BiInSb2Te6 [Imm2]; PBEsol; lattice constant a: 4.382 Å; lattice constant b: 6.247 Å; lattice constant c: 22.77 Å; density: 7.101 g/cm³; mean distance to the nearest neighbour: 3.082 Å
HgZn5S6 [C222, No. 21]; r2SCAN; volume: 20.5 Å³ per atom
K4CaSnSe2Te2 [Pm, No. 6]; revM06; calculated band gap: 3.02 eV
chalcopyrite AgAlSe2; PET-MAD-S 1.6+D3(BJ) (machine-learned potential); formation energy: -0.72 eV per atom
Ni4InSb [C2/m, No. 12], using the Ni4AgSb cell parameters; MACE-MPA-0 (machine-learned potential); lowest optical phonon at the zone centre (negative if imaginary): 60.51 cm⁻¹
PbGaAlTe4 [P4/nbm, No. 125]; mTASK; mean electron effective mass: 0.11 electron masses
NaAgIn2S2Te2 [C2]; r2SCAN+D3(BJ)-ATM; volume: 29.3 Å³ per atom
GaAl2As2P [Cm, No. 8]; PBEsol; lowest optical phonon at the zone centre (negative if imaginary): 84.07 cm⁻¹; mean electronic relative permittivity: 10.10; mean lattice thermal conductivity at 300 K: 28.44 W/(m K); mean lattice thermal conductivity at 300 K with a single isotope of each element: 28.82 W/(m K); long-wavelength refractive index (mean over directions): 3.178
Sn3Si5 [R3m, No. 160]; r2SCAN+rVV10+SOC; formation energy: 0.16 eV per atom
HfNb3 [P4/mmm, No. 123]; LDA (VWN); density of states within about 0.2 eV of the Fermi level: 1.718 states/eV per atom; mean Fermi velocity: 4.212 10⁵ m/s
K4ICl7 [P1, No. 1]; r2SCAN; transverse speed of sound in a polycrystal: 1.536 km/s; elastic Debye temperature: 156.8 K
Ta5VPd4 [Cmmm, No. 65]; PET-MAD-S 1.6 (machine-learned potential); bulk modulus: 178 GPa
wolframite NiWO4; r2SCAN (remark: not the ground state); largest spin moment on one atom: 1.677 μB [measured: ordered moment 2.25 μB (single crystal, for Ni, single-crystal neutron diffraction)]
Ga3Al3Sb4As2 [P3m1, No. 156]; WC (remark: doubtful: the gap is so narrow that the bands may be inverted); hole mass (harmonic mean over directions): 0.091 m_e
Hf3V2CN4 [P3m1, No. 156], using the Nb3V2CN4 cell parameters; HSE06 (remark: doubtful); net magnetic moment: 0.27 μB per atom
Mg2Pt6C [Fm-3m, No. 225], using the Mg2Rh6C cell parameters; r2SCAN; density of states within about 0.2 eV of the Fermi level: 0.121 states/eV per atom
TiSiO4 [I4_1/a, No. 88]; MACE-MPA-0+D3(BJ) (machine-learned potential); volume: 8.9 Å³ per atom
V3CN2 [Immm, No. 71]; HSE06; calculated band gap: 0.00 eV
YGa6AlN8 [P-42m]; PBEsol; mean electron effective mass: 0.20 electron masses
V3Cu2 [I4/mmm], at 9 GPa; r2SCAN; lowest optical phonon at the zone centre (negative if imaginary): 158.6 cm⁻¹
Hf2SnS3Se3 [P3m1], +3% biaxial strain in the (0001) plane, other dimensions held; vdW-DF-C09; calculated band gap: 0.39 eV
NbTa2Mo [F-43m, No. 216]; HISS; density of states within about 0.2 eV of the Fermi level: 0.900 states/eV per atom; mean Fermi velocity: 6.813 10⁵ m/s
NiAlGe [F-43m, No. 216], P = 12 GPa; PET-OMAD-S (machine-learned potential); volume: 13.3 Å³ per atom
LuScAl4S8 [C2/m, No. 12], using the LuScIn4S8 cell parameters; HSE06; density of states within about 0.4 eV of the Fermi level: 0.304 states/eV per atom
LaY2Tl3S3TeSe2 [Cm]; HSE06 (remark: doubtful); mean electron effective mass: 1.37 electron masses
In3Al4P7 [R3m, No. 160], ε_[1-100] = +2.4%, uniaxial; LDA; calculated smallest direct gap: 1.423 eV
Y2Ni2Te [P-6m2]; PET-OMat-S (machine-learned potential); elastic constant C44: 33.79 GPa; Poisson's ratio (Hill average): 0.353; longitudinal speed of sound in a polycrystal: 4.169 km/s; transverse speed of sound in a polycrystal: 1.988 km/s; elastic Debye temperature: 236.3 K
BaPdTe [F-43m], on the lattice of CaPdTe; PBEsol; lowest optical phonon at the zone centre (negative if imaginary): 129.6 cm⁻¹
SrAl4S7 [C2/c, No. 15], ε_[010] = +1%, uniaxial; PET-MAD-S 1.6 (machine-learned potential); volume: 24.5 Å³ per atom
BaY2O4 [Fd-3m, No. 227], +1.5% (110) biaxial strain; r2SCAN; energy relative to the unstrained cell: 3.900 meV/atom; mean in-plane stress, positive in tension: 2.536 GPa
Sr2MgSb2 [Cmc21], -2.4% uniaxial strain along [001], other dimensions held; HSE06; mean distance to the nearest neighbour: 3.038 Å; shortest distance from Sb to its first shell of neighbours: 2.831 Å; longest distance from Sb to its first shell of neighbours: 3.446 Å
MgCd2ZnTe4 [R3m, No. 160]; GAM (remark: without LO-TO splitting); highest zone-center phonon frequency: 253 cm⁻¹